First-principles data

With r²SCAN+D3(BJ), we obtain for a sheet of copper indium ditelluride (CuInTe2) (No. 115) (1 layer) (remark: doubtful: it includes the strain energy of another functional's geometry) a formation energy of -0.09 eV per atom.
Calculations on Bi substituting for Te in ScAsSe2Te (R3m) (1 in 7) with LDA yield a calculated widest gap near the Fermi level of 0.317 eV and a calculated gap between filled and empty levels of 0.000 eV.
With SevenNet-0 (machine-learned potential), we obtain for SnGeO4 (Pnc2) a volume of 11.0 Å³ per atom.
Calculations on Sn2Ag2Sr (No. 139) with PBE+D3(BJ) yield a density of states within about 0.4 eV of the Fermi level of 0.332 states/eV per atom.
With MACE-MPA-0 (machine-learned potential), we obtain for GaMo4Se8 (No. 216) a formation energy of -0.60 eV per atom.
With PBEsol, we obtain for a tellurium-for-chlorine substitution (Te_Cl) (site 2 of 2) in Ca6As2Cl3Br3 (No. 115) (1 in 6) (remark: doubtful) a net spin moment of the cell of 0.408 μB and a largest spin moment on one atom of 0.077 μB.
Calculations on a barium-for-yttrium substitution (Ba_Y) (site 2 of 3) in InScY6N8 (No. 12) (1 in 12) with PBE (remark: doubtful: the moment doesn't fit the electron count, so bands are partly filled on this k-mesh) yield a net spin moment of the cell of 0.667 μB and a largest spin moment on one atom of 0.074 μB.
Calculations on an oxygen-for-nitrogen substitution (O_N) (site 5 of 5) in Nb5ZrCN5 (No. 156) (5% O) with PBEsol yield a density of states within about 0.4 eV of the Fermi level of 0.271 states/eV per atom.
With LDA, we obtain for diiridium phosphide (Ir2P) (No. 225) a calculated band gap of 0.00 eV.
With SevenNet-0 (machine-learned potential), we obtain for zirconium titanate (ZrTiO4) (No. 51) a formation energy of -3.20 eV per atom. Experimentally, ZrTiO4 (Pbcn) has a formation enthalpy of -2024.1 kJ/mol, or -3.4964 eV/atom (298 K).
With r²SCAN+rVV10, we obtain for a sheet of AuHO2 (Pmn21) (5 layers) (remark: doubtful) an ionization potential of 6.65 eV.
Calculations on neutral antisite rhodium on the copper sublattice (Rh_Cu) (next to 8 Al and 6 Cu) in Al6Cu5Rh (No. 47) (24-atom cell, from the pure elements) with PBEsol yield a formation energy of -2.03 eV.
Calculations on GaIn4AsPSb3 (No. 8) with PBEsol yield a mean distance from As to its 4 nearest neighbours of 2.645 Å and a mean distance from P to its 4 nearest neighbours of 2.537 Å.
Calculations on Hg5SSe4 (R3m) with PET-MAD-S 1.6 (machine-learned potential) yield a formation energy of -0.25 eV per atom.
With PBE, we obtain for the (100) surface of Ag2CuSn (Pmn21) (4.7 Å film) a density of states within about 0.2 eV of the Fermi level of 0.540 states/eV per atom.
With r²SCAN+D4, we obtain for fluorite calcium difluoride a volume of 13.3 Å³ per atom. Experiment gives it a volume of 13.50 Å³/atom (100 K, diffraction).
With PBEsol, we obtain for Ni3CoH4 (No. 221) a volume of 6.2 Å³ per atom.
With EAM (force field), we obtain for the (110) face of Pt5CoFe4 (No. 123) (7.6 Å film) a surface energy of 2.65 J/m².
With PBEsol, we obtain for the (110) surface of HfTaC2 (P4/mmm) (4.5 Å film) a mean distance to the nearest neighbour of 2.194 Å, a distance between the film's outermost nuclei of 2.308 Å and a shortest distance between two atoms of 2.140 Å.
With HSE06, we obtain for the (10-10) face of Ge3Si (No. 186) (13.7 Å film, hydrogen-capped) an ionization potential of 4.76 eV.
With PBE, we obtain for Ge2SnN4 (Cc) a formation energy of 0.21 eV per atom.
Calculations on SnPbP2 (No. 156) with r²SCAN+D3(BJ) yield a volume of 30.5 Å³ per atom.
With RPBE, we obtain for a (010) film of HfTiSi2 (about 10 Å thick (on the ordered crystal's own axes)) a density of states within about 0.2 eV of the Fermi level of 0.693 states/eV per atom.
With PBEsol, we obtain for ZnBe3O4 (No. 121) (under +0.5% of biaxial strain in the (001) plane) a lattice constant a of 4.046 Å and a lattice constant c of 7.797 Å.
Calculations on VW3Ge2Si6 (C2/m) with PBEsol yield a shortest distance between two atoms of 2.577 Å.
Calculations on an iodine-for-bromine substitution (I_Br) in zinc blende copper monobromide (1 in 16) with PBE yield a calculated widest gap near the Fermi level of 0.482 eV and a calculated gap between filled and empty levels of 0.482 eV. In experiments on undoped CuBr (F-43m), the band gap is 3.07 eV (1.6 K).
With PBE, we obtain for the (001) face of scandium orthoaluminate (ScAlO3) (No. 12) (12.8 Å film) a surface energy of 0.91 J/m².
With r²SCAN, we obtain for the (010) face of zirconium(IV) oxide (ZrO2) (No. 29) (15.2 Å film) a surface energy of 1.93 J/m². Experiment gives ZrO2 (monoclinic, P21/c) a mean surface energy of 1.9 J/m² (surface enthalpy, derived from calorimetric data).
Calculations on the (11-20) face of TaSiC2 (No. 156) (8.0 Å film) with PBEsol yield an electron affinity of 4.19 eV.
Calculations on the (11-20) face of ZrSiC2 (No. 160) (9.9 Å film) with PBE0@PBE yield an electron affinity of 2.19 eV.
With PBEsol, we obtain for a neutral germanium monovacancy (V_Ge) in W5Ge3 (No. 193) (32-atom cell, Ge-rich) a formation energy of 1.23 eV.
With r²SCAN, we obtain for the (10-10) face of RuScGe (No. 189) (17.8 Å film) a work function of 3.99 eV.